{"compound": "half-Heusler TiNiSi", "method": "DFT (PBE)", "lowest optical-branch frequency at the BZ center (negative for an imaginary mode) [cm^-1]": 293.5, "optical anisotropy Δn (ne − no)": 0.000}
{"compound": "ordered Mg0.25Zn0.75O", "space_group": "P3m1", "system": "+2.4% (11-20) biaxial strain, out-of-plane dimension fixed", "method": "PET-OMat-S (machine-learned potential)", "lowest optical-branch frequency at the BZ center (negative for an imaginary mode) [cm^-1]": 76.35}
{"compound": "intermetallic Ga2CuIn", "space_group": "P4/mmm", "method": "MACE-MPA-0 (machine-learned potential)", "remark": "doubtful: it relaxed to a cell whose proportions differ from the given one's by over 8%", "lowest optical-branch frequency at the BZ center (negative for an imaginary mode) [cm^-1]": -83.07}
{"compound": "ordered Ga0.5Al0.5N", "space_group": "P3m1", "system": "-2.4% biaxial strain parallel to (11-20)", "method": "DFT (PBE)", "lowest optical-branch frequency at the BZ center (negative for an imaginary mode) [cm^-1]": 113.9, "direction-averaged optical dielectric constant": 5.103, "n∞ (orientational average)": 2.259, "measured": "Ga0.5Al0.5N (alloy, P63mc): electronic permittivity = 4.4 (film, in the basal plane, infrared ellipsometry)"}